Calculated properties

* W4SeTe7 in Cm: GW (G0W0@HSE06) calculated band gap E_g 1.34 eV
* Sc3CoAl3Si2 in P-62m: HSE06 calculated band gap E_g 0.00 eV
* Hg5CdS4Te2 in P3m1: PBEsol+D3 calculated band gap E_g 0.00 eV
* Tl2AgIrCl6 in P-3m1: M06-HF calculated band gap E_g 9.02 eV
* TaCu3S2Te2 in Cmm2: HISS+SOC calculated band gap E_g 2.05 eV
* Na2H2ClF3 in Pm, +4.5% biaxial strain in the (001) plane: r2SCAN calculated band gap E_g 5.67 eV
* Pt2Ta5 in I4/mmm: PBEsol calculated band gap E_g 0.00 eV
* TiSnSe4 in P2221: PBEsol calculated band gap E_g 0.73 eV
* lithium peroxide (LiO) in P42/mnm, at 3 GPa: RS-DDH calculated band gap E_g 7.74 eV [lab value: LiO (P63/mmc) at ambient pressure: optical gap 3.0 eV (powder, 295 K, UV/Vis diffuse reflectance)]
* Nb2MoN3 in P63/mmc: HSE06 calculated band gap E_g 0.00 eV
* ordered Ba2Si0.5Ge0.5S2Se2 in Pm, +0.75% uniaxial strain along [010]: HSE06 calculated band gap E_g 3.17 eV
* Al2CuSi in P63/mmc: HSE06 calculated band gap E_g 0.00 eV
* lithium metagermanate (Li2GeO3) in Cc: TASK calculated band gap E_g 5.43 eV [lab value: Li2GeO3 (Cmc21): optical gap 6.0 eV]
* pyrite-type PtSb2 in Pa-3, -0.75% biaxial strain in the (001) plane: r2SCAN calculated band gap E_g 0.00 eV [lab value: unstrained PtSb2 (Pa-3): band gap 0.11 eV (single crystal, thermal gap, resistivity)]
* 2H-cuprous aluminate in P63/mmc, -4.5% uniaxial strain along [1-100], other dimensions held: DD-RSH-CAM calculated band gap E_g 4.32 eV
* Pb3MgSnTe5 in R3m: HSE06 calculated band gap E_g 0.86 eV
* ordered CdSnAsP0.5Sb0.5 in C2: HSE06 calculated band gap E_g 0.35 eV
* Cs4IF3 in Pm-3m: evGW0@PBEsol calculated band gap E_g 6.86 eV
* spinel cadmium indate in Fd-3m, +1% uniaxial strain along [001], other dimensions held: PBE0 calculated band gap E_g 3.18 eV
* PS2 in C2/m: SCAN calculated band gap E_g 1.00 eV
* alpha-SnSe in Pnma, +4.5% shear strain between [010] and [100]: r2SCANh calculated band gap E_g 1.25 eV [lab value: unstrained SnSe (orthorhombic, Pnma): band gap 0.9 eV]
* LuGa2AlO6 in R-3: DSH calculated band gap E_g 6.67 eV
* CdZnOS in Cc: HSE06 calculated band gap E_g 1.76 eV
* wurtzite aluminum nitride in P63mc, -2% uniaxial strain along [0001]: LDA (VWN) calculated band gap E_g 4.24 eV [lab value: unstrained AlN (adamantine, P63mc): band gap 6.2 eV (300 K)]
* Bi2BaO4 in C2/m, at 4.5 GPa: mBEEF calculated band gap E_g 2.74 eV
* ordered InSb0.5As0.5 in I-42d: LDA calculated band gap E_g 0.00 eV [lab value: InSb0.5As0.5 (alloy, zinc blende, F-43m): band gap 0.11 eV (film, 5 K, magneto-infrared transmission)]
* alpha-NiS in P63/mmc: LDA calculated band gap E_g 0.00 eV [lab value: band gap 0.15 eV (hexagonal NiAs-type, low-temperature phase, single crystal, optical reflectivity)]
* η-Mn3N2 in I4/mmm, +3% biaxial strain in the (001) plane: AM05 calculated band gap E_g 0.00 eV
* half-Heusler IrTiSb: mBJ calculated band gap E_g 1.13 eV [lab value: optical gap 2.4 eV (diffuse reflectance)]
* ordered KLiSe0.5Te0.5 in P4mm: HISS calculated band gap E_g 3.61 eV
* AlHfC2 in P4/mmm, +2.4% uniaxial strain along [001]: HSE06 calculated band gap E_g 0.00 eV
* GaIr2Hf in I4/mmm: HSE03+SOC calculated band gap E_g 0.00 eV